DFT results

Task: estimate the RPBE+D3 result for Ba$_{3}$O$_{2}$S (I4/mmm, no. 139) (remark: doubtful: it includes the strain energy of another functional's geometry).
Answer: E$_{f}$ -2.17 eV atom⁻¹

Q: What does DFT-PBEsol give for In$_{3}$AlN$_{2}$P$_{2}$ (P3m1, no. 156)?
A: The E$_{f}$ is -0.13 eV atom⁻¹.

Q: What does PET-OMat-S (machine-learned potential) give for zinc blende CdTe?
A: The E$_{f}$ is -0.46 eV atom⁻¹.
Experimentally, it has a formation enthalpy of -92.47 kJ/mol.

Task: estimate the DFT (LDA) result for MoSTe (R3m, no. 160).
Answer: E$_{f}$ -0.70 eV atom⁻¹

Task: estimate the PET-OMat-S (machine-learned potential) result for Mn$_{2}$FeCo (Pmm2, no. 25).
Answer: E$_{f}$ 0.01 eV atom⁻¹

Q: What does DFT-PBEsol give for ordered Hf$_{0.5}$Ti$_{0.5}$O$_{2}$ (P$\bar{4}$m2, no. 115) (remark: doubtful: it includes the strain energy of another functional's geometry)?
A: The E$_{f}$ is -3.20 eV atom⁻¹.
Experimentally, HfTiO4 (orthorhombic alpha-PbO2 type, disordered, Pbcn) has a formation enthalpy of -2034 kJ/mol (powder, 298 K, oxide-melt solution calorimetry with tabulated oxide enthalpies).

Q: What does DFT-PBE give for ellisite (Tl3AsS3) (R3m) (remark: doubtful: it includes the strain energy of another functional's geometry)?
A: The E$_{f}$ is -0.30 eV atom⁻¹.

Task: estimate the SevenNet-0 (machine-learned potential) result for SrCaPb$_{2}$O$_{6}$ (P4/mmm, no. 123).
Answer: E$_{f}$ -1.57 eV atom⁻¹

Q: What does DFT-PBEsol give for NbAl (Cmmm, no. 65)?
A: The E$_{f}$ is -0.27 eV atom⁻¹.

Task: estimate the DFT (r2SCAN) result for TiNi$_{6}$Al (P4/mmm, no. 123) (remark: doubtful: it includes the strain energy of another functional's geometry).
Answer: E$_{f}$ -0.45 eV atom⁻¹

Q: What does r2SCAN+D3(BJ)-ATM+SOC give for RuTl$_{2}$ (I4$_{1}$/amd, no. 141) (remark: doubtful: it includes the strain energy of another functional's geometry)?
A: The E$_{f}$ is 0.48 eV atom⁻¹.

Task: estimate the DFT (r2SCAN) result for NbRuCo2 (Pmm2) (remark: doubtful: it includes the strain energy of another functional's geometry).
Answer: E$_{f}$ -0.04 eV atom⁻¹

Q: What does DFT-PBE give for BaK2S2 (P-3m1)?
A: The E$_{f}$ is -1.43 eV atom⁻¹.

Q: What does DFT-PBE give for BaSrHfNbO$_{6}$ (Pmmm, no. 47)?
A: The E$_{f}$ is -3.10 eV atom⁻¹.

Q: What does MACE-MPA-0 (machine-learned potential) give for TaW (Cmmm)?
A: The E$_{f}$ is -0.07 eV atom⁻¹.

Q: What does DFT (LDA) give for LiScAs$_{2}$O$_{7}$ (C2, no. 5)?
A: The E$_{f}$ is -2.13 eV atom⁻¹.

Q: What does MACE-MPA-0 (machine-learned potential) give for BaPbHf$_{2}$O$_{6}$ (P4/mmm, no. 123)?
A: The E$_{f}$ is -3.11 eV atom⁻¹.

Task: estimate the DFT-PBE result for Li4Co4PAs3 (Amm2) (remark: doubtful: it includes the strain energy of another functional's geometry).
Answer: E$_{f}$ -0.51 eV atom⁻¹

Q: What does PET-OMat-S+D3(BJ) (machine-learned potential) give for ordered In$_{0.2}$Ga$_{0.8}$As (I$\bar{4}$, no. 82)?
A: The E$_{f}$ is -0.26 eV atom⁻¹.

Q: What does DFT (r2SCAN) give for Zn$_{6}$S$_{4}$SeTe (P3m1, no. 156) (remark: doubtful: it includes the strain energy of another functional's geometry)?
A: The E$_{f}$ is -0.84 eV atom⁻¹.

Q: What does PET-OMat-S (machine-learned potential) give for VN (P6$_{3}$/mmc, no. 194) (initial space group P63/mmc)?
A: The E$_{f}$ is -1.16 eV atom⁻¹.
In experiments on VN (Fm-3m), the formation enthalpy is -217.2 kJ/mol, or -1.126 eV/atom (298 K).

Task: estimate the MACE-MPA-0 (machine-learned potential) result for PtSTe (P$\bar{6}$m2, no. 187) (remark: doubtful: it includes the strain energy of another functional's geometry).
Answer: E$_{f}$ 0.06 eV atom⁻¹

Q: What does DFT-PBE give for NaLaHf2Se6 (Amm2)?
A: The E$_{f}$ is -1.30 eV atom⁻¹.

Task: estimate the DFT-PBE result for VW2NbS8 (Pmm2) (remark: doubtful: it includes the strain energy of another functional's geometry).
Answer: E$_{f}$ -0.88 eV atom⁻¹